Computed values

Crystal & Space group & Case & Method & Remark & Result & expt. \\
\hline
cubic manganese iron rhodium germanide MnFeRhGe & F$\bar{4}$3m & (111)-plane biaxial strain: -0.8% & r²SCAN & - & magnetic moment 1.05 μB/atom & - \\
orthorhombic intermetallic CoZnAl$_2$ & Cmcm & - & MACE-MPA-0 (machine-learned potential) & without LO-TO splitting & highest zone-center phonon 346 cm-1 & - \\
CaBi2O6 & P-31m & - & r²SCAN & - & lattice constant a 5.549 Å; lattice constant c 5.004 Å; density 6.894 g/cm³; mean distance to the nearest neighbour 2.150 Å & - \\
tetragonal intermetallic ScRuZn$_5$ & P4/mmm & - & LAK & doubtful: it includes the strain energy of another functional's geometry & formation energy -0.13 eV/atom & - \\
trigonal lithium rhodium selenide LiRhSe$_2$ & P$\bar{3}$m1 & at a pressure of 4 GPa & GGA-PBEsol & - & bulk modulus 82 GPa & - \\
tetragonal intermetallic Sc$_4$FeAl$_3$ & P4/mmm & (001)-plane biaxial strain: +1.6% & OFR2 & - & density of states within about 0.2 eV of the Fermi level 0.344 states/eV per atom; mean in-plane stress, positive in tension 1.675 GPa & - \\
tetragonal intermetallic AlCrRh$_4$Ga$_2$ & P4/mmm & - & r²SCAN & - & density 9.691 g/cm³; mean distance to the nearest neighbour 2.589 Å; lattice constant a 4.238 Å; lattice constant c 6.012 Å; mean distance from the Al site to its 8 nearest neighbours 2.580 Å & - \\
monoclinic intermetallic CrPt$_5$ & Pm & - & GGA-PBEsol & - & density of states within about 0.4 eV of the Fermi level 1.268 states/eV per atom; largest spin moment on one atom 2.449 μB & - \\
rhombohedral intermetallic Pd$_4$Ag & R$\bar{3}$m & uniaxially strained by +2% along [11$\bar{2}$0], zero transverse strain & r²SCAN & doubtful: the average over energy may be far from the value at the Fermi level itself, and can even change the other way & density of states within about 0.2 eV of the Fermi level 1.611 states/eV per atom & - \\
trigonal calcium indium vanadium fluoride CaInVF$_6$ & P312 & uniaxially strained by +2% along [0001], zero transverse strain & BLYP & - & density of states within about 0.2 eV of the Fermi level 0.918 states/eV per atom; spin polarisation near the Fermi level 100 %; largest spin moment on one atom 1.829 μB & - \\
hexagonal MoP (molybdenum phosphide) & P$\bar{6}$m2 & (11$\bar{2}$0)-plane biaxial strain: +1% & PET-MAD-S 1.6 (machine-learned potential) & - & volume 14.6 Å³/atom & unstrained MoP (P-6m2): volume = 14.35 Å³/atom (diffraction) \\
trigonal sodium calcium lanthanum bromide NaCaLaBr$_6$ & P3 & - & GW (G0W0 from HSE06) & - & calculated band gap 6.50 eV & - \\
hexagonal intermetallic HfCuPb & P6$_3$/mmc & - & rVV10 & doubtful & density of states within about 0.2 eV of the Fermi level 0.368 states/eV per atom & - \\
bismuthinite (bismuth(III) sulfide) & Pnma & biaxially strained by +3% in the (100) plane, cell otherwise fixed & r2SCAN+D3(BJ) & - & hole mass (harmonic mean over directions) 1.973 m_e; energy relative to the unstrained cell 13.49 meV/atom; mean in-plane stress, positive in tension 2.734 GPa & - \\
monoclinic SnGeSi$_4$N$_8$ & Pm & under uniaxial strain of +1% in the [100] direction & mBJ & - & electron effective mass 0.50 m_e & - \\
cubic intermetallic ScPt$_7$ & Fm$\bar{3}$m & - & LDA & - & formation energy -0.54 eV/atom & - \\